DFT results

Formula  Symmetry  System  Functional  Result  observed
BaScLiSSe₂  Cmcm  +1% biaxial strain in the (100) plane  r2SCAN  unit-cell edge length a 4.069 Å; b lattice parameter 13.90 Å; c 10.12 Å; ρ 4.400 g/cm3; ⟨dNN⟩ 2.587 Å; shortest S–neighbor distance in the first coordination shell 2.361 Å  -
Hf₂TiTe₆  P3̄m1  -2% biaxial strain in the (0001) plane  r2SCAN+D3(BJ)  unit-cell edge length a 3.831 Å; c 20.29 Å; ρ 7.540 g/cm3; ⟨dNN⟩ 2.827 Å; shortest Te–neighbor distance in the first coordination shell 2.773 Å; maximum first-shell Te–neighbour separation r_max 2.856 Å  -
TaMo₄CN₄  P3m1  -  r2SCAN  unit-cell edge length a 2.893 Å; c 14.17 Å; ρ 10.23 g/cm3; ⟨dNN⟩ 2.185 Å  -
HfCoGe₂  P4/nmm  -  r2SCAN  unit-cell edge length a 3.773 Å; c 8.773 Å; ρ 10.18 g/cm3; ⟨dNN⟩ 2.536 Å  -
CoV  Pm3̄m  -  r2SCAN  unit-cell edge length a 2.889 Å; ρ 7.570 g/cm3; ⟨dNN⟩ 2.502 Å; average distance from V to its 8 nearest neighbors 2.502 Å  -
magnesium selenide  R3m  -0.8% uniaxial strain along [1-100]  r2SCAN  unit-cell edge length a 4.188 Å; c 30.76 Å; ρ 3.283 g/cm3; ⟨dNN⟩ 2.566 Å; shortest Se–neighbor distance in the first coordination shell 2.564 Å; maximum first-shell Se–neighbour separation r_max 2.577 Å  unstrained MgSe (phase not stated): density 4.21 g/cm³
NaPbIrH₆  F4̄3m  -  HSE06  unit-cell edge length a 7.437 Å; ρ 6.919 g/cm3; ⟨dNN⟩ 1.886 Å  -
LaOsSi₃  I4mm  -  r2SCAN  unit-cell edge length a 4.283 Å; c 10.01 Å; ρ 7.479 g/cm3; ⟨dNN⟩ 2.522 Å; shortest Os–neighbor distance in the first coordination shell 2.357 Å; maximum first-shell Os–neighbour separation r_max 2.385 Å  -
Ta₃Sn  Pm3̄n  -1% uniaxial strain along [111]  r2SCAN  unit-cell edge length a 5.295 Å; ρ 14.80 g/cm3; ⟨dNN⟩ 2.725 Å; shortest Sn–neighbor distance in the first coordination shell 2.954 Å; maximum first-shell Sn–neighbour separation r_max 2.967 Å  unstrained Ta3Sn (A15, Pm-3n): a = 5.28 Å (high state of order)
MnAl5  P-62m  -  r2SCAN  unit-cell edge length a 4.658 Å; c 4.486 Å; ρ 3.741 g/cm3; ⟨dNN⟩ 2.619 Å; shortest Mn–neighbor distance in the first coordination shell 2.683 Å; maximum first-shell Mn–neighbour separation r_max 2.689 Å  -
Ir₂Rh₂Cu  Cm  at 5 GPa  r2SCAN  unit-cell edge length a 8.407 Å; b lattice parameter 3.764 Å; c 5.947 Å; ρ 16.30 g/cm3; ⟨dNN⟩ 2.642 Å; shortest Cu–neighbor distance in the first coordination shell 2.638 Å  -
beta-cristobalite silicon dioxide  I4̄2d  -  r2SCAN  unit-cell edge length a 4.963 Å; c 7.325 Å; ρ 2.212 g/cm3; ⟨dNN⟩ 1.613 Å; shortest O–neighbor distance in the first coordination shell 1.613 Å; maximum first-shell O–neighbour separation r_max 1.613 Å  a = 5.07, c = 7.17 Å (β-cristobalite); SiO2 (amorphous, fused quartz): density 2200 kg/m³ (298 K)
wurtzite indium(III) antimonide  P6₃mc  +0.75% uniaxial strain along [0001]  r2SCAN  unit-cell edge length a 4.617 Å; c 7.667 Å; ρ 5.551 g/cm3; ⟨dNN⟩ 2.839 Å; shortest Sb–neighbor distance in the first coordination shell 2.839 Å; maximum first-shell Sb–neighbour separation r_max 2.857 Å  InSb (P63mc): a = 4.571, c = 7.522 Å (nanostructure, X-ray diffraction); unstrained InSb (zincblende, F-43m): density 5.7751 g/cm³ (300 K)
Li₂CdSiSe₂STe  Cm  +2.4% biaxial strain in the (001) plane  r2SCAN  unit-cell edge length a 8.418 Å; b lattice parameter 8.368 Å; c 6.941 Å; ρ 3.938 g/cm3; ⟨dNN⟩ 2.361 Å; shortest Te–neighbor distance in the first coordination shell 2.526 Å  -
Sr₃Sc₂Ag₂O₅Se₂  I4/mmm  -  r2SCAN  unit-cell edge length a 4.134 Å; c 28.00 Å; ρ 5.597 g/cm3; ⟨dNN⟩ 2.381 Å  a = 4.134, c = 27.808 Å (powder XRD)
In2SnTe  I-42d  -  r2SCAN  unit-cell edge length a 6.608 Å; c 13.40 Å; ρ 5.404 g/cm3; ⟨dNN⟩ 2.837 Å  -
Al₃BNP₃  Cm  at 6 GPa  HSE06  unit-cell edge length a 11.53 Å; b lattice parameter 3.431 Å; c 6.051 Å; ρ 2.789 g/cm3; ⟨dNN⟩ 1.952 Å; shortest B–neighbor distance in the first coordination shell 1.594 Å  -
MgCd₂S₂Te  P3m1  +4.5% biaxial strain in the (0001) plane  HSE06  unit-cell edge length a 4.457 Å; c 10.20 Å; ρ 4.170 g/cm3; ⟨dNN⟩ 2.608 Å; shortest Te–neighbor distance in the first coordination shell 2.790 Å; maximum first-shell Te–neighbour separation r_max 2.799 Å  -
MgZn₂O₃  I4/mmm  -  r2SCAN  unit-cell edge length a 3.008 Å; c 12.74 Å; ρ 5.847 g/cm3; ⟨dNN⟩ 2.116 Å; shortest O–neighbor distance in the first coordination shell 2.105 Å; maximum first-shell O–neighbour separation r_max 2.137 Å  -
CaInVF₆  P312  -1.5% uniaxial strain along [0001]  HSE06  unit-cell edge length a 5.742 Å; ρ 3.233 g/cm3; ⟨dNN⟩ 2.080 Å; shortest Ca–neighbor distance in the first coordination shell 2.270 Å; maximum first-shell Ca–neighbour separation r_max 2.270 Å; average transverse strain 0.270 %  -
BaPbLu₄O₈  Amm2  -3% biaxial strain in the (001) plane  r2SCAN  unit-cell edge length a 10.88 Å; b lattice parameter 3.245 Å; c 11.28 Å; ρ 9.779 g/cm3; ⟨dNN⟩ 2.231 Å; shortest Pb–neighbor distance in the first coordination shell 2.410 Å  -
GaAl₂N₃  Imm2  +2% biaxial strain in the (001) plane  r2SCAN  unit-cell edge length a 3.184 Å; b lattice parameter 9.552 Å; c 4.311 Å; ρ 4.197 g/cm3; ⟨dNN⟩ 1.908 Å; shortest N–neighbor distance in the first coordination shell 1.896 Å  -
CrIr₃  R3̄m  -  r2SCAN  unit-cell edge length a 5.382 Å; c 6.593 Å; ρ 18.93 g/cm3; ⟨dNN⟩ 2.691 Å; average distance from Cr to its 12 nearest neighbors 2.691 Å  -
TaCr₂Mn  F4̄3m  +2.4% biaxial strain in the (111) plane  r2SCAN  unit-cell edge length a 5.936 Å; ρ 10.81 g/cm3; ⟨dNN⟩ 2.474 Å; shortest Cr–neighbor distance in the first coordination shell 2.456 Å; maximum first-shell Cr–neighbour separation r_max 2.608 Å; perpendicular strain ε⊥ along the (111) normal -2.333 %  -